reaction Mo((CH3)3CNH)N* + H* → MoN* + (CH3)3CNH2* on Mo/N-terminated β-Mo2N(001) by harmonic transition-state theory on optB88-vdW//rev-vdW-DF2 (remark: the same calculation in rev-vdW-DF2 missed its lab check on barriers; the saddle is only one stage's, and another may be higher; DFT didn't follow the whole path) => log10(k_f/s⁻¹) at 200 °C, per site at unit coverages -7.7, log10(k_f/s⁻¹) at 300 °C, per site at unit coverages -4.1, log10(k_f/s⁻¹) at 400 °C, per site at unit coverages -1.5, log10 k_b (s⁻¹ per site, unit coverages) at 300 °C 4.3
(100) facet of HfN, Hf/N-terminated, with adsorbed NO, A = 1.03 nm² by r²SCAN+rVV10//rev-vdW-DF2 (remark: not checked against measurements; the surface itself rearranges; the program warned about an electronic state; may be too high, as it was run without spin; may be far too high, as forms that rebuild the surface were set aside) => average E_ads at 8.8 adsorbates/nm², negative for exothermic adsorption -2.41 eV
otherwise H-covered 4H-SiC(000-1) with bilayer steps, reaction C2H2(g) → C2H2* (addition to dangling bonds; one C atom bonds to each site) at an atom of a step's edge and a top atom bonded to it (bare Si and bare C), 2.62 nm² cell by RPBE//r²SCAN+rVV10 (remark: r2SCAN+rVV10 missed its lab check on barriers) => energy barrier measured from the adsorbed state 0.33 eV, apparent barrier referenced to separated reactants 0.44 eV, activation energy of the reverse reaction 2.58 eV, overall activation energy, largest rise from any state to a later one 0.44 eV
monoclinic HfO₂(1̄11) hydroxylated to 2.3 bridged and 2.3 terminal OH groups/nm², surface O atom (bonded to Hf, and to Hf of the adsorbate; level with the adsorbate-free surface's top heavy atom) beside the adsorbed product of the step (O)2Hf(C5H5)(NMe2)* + H2O → (O)2Hf(C5H5)(OH)* + HNMe2 (earlier: HfCp(NMe2)3 binds at O-H and loses NMe2 as HNMe2, then the grafted group loses NMe2 as HNMe2 to another O-H), surface coverage 0.76 nm⁻² by PBEsol ΔSCF on r²SCAN+rVV10 geometries (remark: its lab check passed, but had no case like this; the product may have lower forms) => O 1s core-electron binding energy (CEBE) from the adsorbate-free substrate's vacuum level on a scale anchored to one measured line 534.62 eV, O 1s CLS relative to the substrate component -0.73 eV
B2 ScZn in Pm3̄m, No. 221 by rev-vdW-DF2 (remark: not checked against measurements) => formation energy -0.4 eV atom⁻¹ [experimental value: formation enthalpy -83 kJ/mol (298 K, high-temperature direct synthesis calorimetry)]
the reaction BH2OH* → BHOH* + H* on Mo(321) by RPBE//rev-vdW-DF2 (remark: not checked against measurements) => reaction energy for separately adsorbed reactants and products -0.65 eV
the transition state of the gas-phase reaction Al(CH3CH(CH3)O)(CH3)2 + Si(OH)(OSiH3)3 → Al(OSi(OSiH3)3)(CH3CH(CH3)O)(CH3) + CH4, singlet path; second reactant: a molecular model of a lone silanol; surface modeled: silica by ωB97X-D3(BJ) => magnitude of the imaginary vibrational frequency 1203 cm⁻¹, additional inter-reactant Al–H bond distance 1.80 Å, Mayer bond order of the additional Al–H bond between the two reactants 0.15, sum of Hirshfeld charges on the atoms of the first reactant 0.05 e
wurtzite GaN, B incorporated on the Ga sublattice neighboring F incorporated on the N sublattice (BGa–FN), charge 0, C3v symmetry, local vibrational mode: the 5th highest of 5, in a phonon gap by r2SCAN meta-GGA (remark: its lab check passed, but had no case like this) => harm. freq. 411 cm⁻¹, harmonic vibrational frequency with the defect's ¹¹B replaced by ¹⁰B 413 cm⁻¹
amorphous In-Ga-Zn oxide (In:Ga:Zn = 4:2:3), O atom (neighbours In at 2.10 Å (which has 5 O), In at 2.11 Å (5 O), In at 2.17 Å (6 O); H at 2.09 Å; 2.09 Å from the defect) at interstitial H (charge 0; as H on metal; nearest metals Zn at 1.8 Å, Ga at 2.6 Å, Zn at 2.8 Å, In at 2.8 Å and In at 3.1 Å) by r2SCAN meta-GGA (remark: a learned potential made the glass; the structure isn't a minimum in HSE06; this form is never the stable one in HSE06) => local s spin magnetization inside the PAW sphere 0.006 electrons, p-projected spin density integrated over the atomic PAW sphere 0.084 electrons
monoclinic ZrO₂ in P2₁/c, No. 14, Ru incorporated on the Zr sublattice (RuZr), total magnetization (μB): 2 for q = 0, 1 for q = -1 by HSE06 hybrid DFT (remark: such values missed their lab check) => free-to-bound emission linewidth at 0 K (electron capture in charge state 0) 0.54 eV
Ca/Zr co-substituted GaN in the layered hexagonal phase, kept flat, with cation-site fractions of 12.5% and 12.5%, respectively, cell and ions relaxed to zero stress, single Ga₃₆Ca₆Zr₆N₄₈ SQS cell by r2SCAN meta-GGA (remark: not checked against measurements) => relative energy with respect to the wurtzite phase 286.6 meV per formula unit
amorphous SiO2 with 4.1 OH per nm², reaction O-[C3H9Si]* + Hf(MeCp)2Me(OMe) → O-Hf(MeCp)2(OMe)* + [C3H9Si]Me (Hf(MeCp)2Me(OMe) = methoxo(methyl)bis(methylcyclopentadienyl)hafnium) at a full inhibitor layer of (dimethylamino)trimethylsilane (bound by SiMe3(NMe2) + H* → SiC3H9* + C2H7N; 2.8 per nm²), less one molecule per cell,, 1.45 nm² cell, gas at 10 Pa by transition-state theory on ωB97M-V//r²SCAN+rVV10 (remark: not checked against measurements; an unconfirmed saddle; one patch of a glass that a learned potential made; the slab has a lower form; with estimated vibrations) => log k (base 10, k in s⁻¹) for the surface reaction from the adsorbed state at 250 °C -13.1